When Hf2YN3 in No. 164 is calculated with DFT-PBEsol, the compression modulus is 243 GPa.
When Ti2Nb2Ru in R-3m is calculated with SCAN, the average DOS within approximately ±0.4 eV of the Fermi level is 1.036 states/eV per atom.
When ordered AlP0.75Sb0.25 in No. 38 is calculated with optPBE-vdW (remark: without LO-TO splitting), the highest Γ-point phonon frequency is 416 cm^-1.
We ran HSE06+BSE on RbN3 in P4/mmm and found that its ground-state direct-exciton binding energy is 2.939 eV.
We ran hybrid DFT (HSE06) on Cs2S in No. 225 and found that its calculated bandgap is 2.9 eV.
When wurtzite-kesterite ZnAg2SiS4 is calculated with DD-r2SCANH, the calculated bandgap is 3.3 eV. When ZnAg2SiS4 (Pc) is measured, the optical gap is 3.28 eV.
When InZnSr4 in No. 123 is calculated with PET-MAD-S 1.6 (machine-learned potential), the volume is 39 Å^3/atom.
We ran HISS on SiS2 in No. 33 (remark: without LO-TO splitting) and found that its highest Γ-point phonon frequency is 601 cm^-1. As measured, SiS2 (bulk chain structure of edge-sharing tetrahedra, Ibam) has a highest zone-centre phonon of 630 cm⁻¹ (Raman).
We ran DFT-PBEsol on ordered In0.25Al0.75 in No. 65 and found that its electrical resistivity at 300 K is 6 micro-ohm cm.
When V2TiTa3C6 in No. 156 is calculated with PET-OMAD-S (machine-learned potential), the volume is 10 Å^3/atom.
When Cd2Mg4TeSe5 in No. 1 (uniaxially strained by +2% along [001]) is calculated with DFT-PBEsol, the E(ε) − E(0) is 1.454 meV per atom and the uniaxial stress (tension positive) is 0.853 GPa.
We ran GW (G0W0 from PBE) on MgLiSeI in No. 160 and found that its calculated smallest direct gap is 4.713 eV.